DFT results

TmMg7Pd8Sn8 [F-43m, #216] by the Hubbard-I limit (on PBEsol, with multiplets scaled to measurement) => f ion's valence in the Hubbard-I limit 3, energy to bring an electron from the filled bands into the f shell, in the Hubbard-I limit 1.6 eV